Simulation summary

* rhombohedral tetracesium lead hexabromide: r2SCAN, corrected for spin-orbit coupling formation energy -1.78 eV/atom
* Ni<sub>2</sub>TiSn (space group Fm-3m): OFR2 net magnetic moment 0.00 μB/atom
* rock-salt lanthanum monosulfide (space group Fm-3m): optB88-vdW formation energy -2.31 eV/atom; vs observed: formation enthalpy -2.363 eV/atom (298 K)
* Magnéli phase tetravanadium heptoxide, DFT+U geometry obtained with the r2SCAN functional: r2SCAN+U with independent particles and HSE06's gap, where absorption reaches 1 per μm (remark: by direct transitions alone, 0.13 eV above the indirect gap) calculated optical gap 1.69 eV; vs observed: band gap 0.15 eV
* B1 niobium carbide: DFT (LDA) volume 10.8 Å³/atom; vs observed: volume 11.16 Å³/atom (diffraction)
* L21 Cu<sub>2</sub>MnIn: DFT (LDA) spin moment of Mn 3.30 μB
* europium oxysulfate (space group C2/c): BEEF-vdW net magnetic moment 1.33 μB/atom
* C (space group Fd-3m): r2SCAN0 calculated least direct gap 7.91 eV; vs observed: smallest direct gap 7.35 eV (diamond)
* perovskite cesium calcium chloride: DFT (PBE) formation energy -2.33 eV/atom
* spinel-type potassium tetracyanozincate: revPBE+D3 volume 23.2 Å³/atom; vs observed: volume 22.41 Å³/atom (diffraction)
* B2 cesium chloride: r2SCAN0 static dielectric constant 7.2; vs observed: static permittivity 6.95
* mercuric sulfate (space group Pmn2<sub>1</sub>): optB88-vdW formation energy -1.08 eV/atom; vs observed: formation enthalpy -707.4 kJ/mol, or -1.222 eV/atom (powder, standard thermochemical table)
* CsCl-type CsI (space group Pm-3m): r2SCANh static dielectric constant 7.1; vs observed: static permittivity 6.6 (300 K)
* B20 RuGe (space group P2<sub>1</sub>3): HSE06+D3 calculated band gap 0.61 eV; vs observed: band gap 0.15 eV (B20 cubic, ceramic, electrical resistivity)
* BaSn2S5 (space group Pccn): PBE+D3 volume 25.0 Å³/atom; vs observed: volume 25.21 Å³/atom (293 K, diffraction)
* cubic BaF2 (space group Fm-3m): revPBE TO phonon at Γ 146 cm⁻¹; vs observed: zone-centre TO phonon 184 cm⁻¹ (fluorite, F1u mode, infrared)
* chalcopyrite CuInSe2 (space group I-42d): optB88-vdW lattice constant a 5.862 Å, lattice constant c 11.804 Å; vs observed: a = 5.782, c = 11.564 Å (chalcopyrite)
* ErFeO3 (space group Pnma), on the r2SCAN+D4 structure: hybrid DFT (HSE06) (remark: on the structure from r²SCAN+D4) electronic permittivity 4.96
* α-molybdenum trioxide: PBE+U (remark: it relaxed far from the starting structure) calculated band gap 2.01 eV; vs observed: band gap 2.9 eV (direct)
* thorium dioxide (space group Fm-3m): BEEF-vdW isotropic shear modulus 83.3 GPa, isotropic Young's modulus 217 GPa, isotropic Poisson's ratio 0.301, elastic constant C11 342 GPa, elastic constant C12 101 GPa, elastic constant C13 101 GPa; vs observed: shear modulus 94.2 GPa (thorianite, fluorite type), Young's modulus 240 GPa (typical, dense ceramic), Poisson's ratio 0.28 (fluorite, 298 K), C11 367 GPa (cubic, single crystal, 298 K), C12 106 GPa (fluorite, single crystal, 300 K, ultrasonic pulse-echo)
* wurtzite cadmium sulfide (space group P6<sub>3</sub>mc): DFT (r2SCAN) lattice constant a 4.167 Å; vs observed: a = 4.14 Å
* zinc aluminate spinel (space group Fd-3m): PBE+D3 bulk modulus 197 GPa; vs observed: bulk modulus 209 GPa (gahnite, single crystal, adiabatic, natural crystal, ultrasonic)
* cubic strontium fluoride: DFT (r2SCAN) volume 16.2 Å³/atom; vs observed: volume 15.54 Å³/atom (diffraction)
* BaCuTeF (space group P4/nmm): HSE06+D3 formation energy -2.17 eV/atom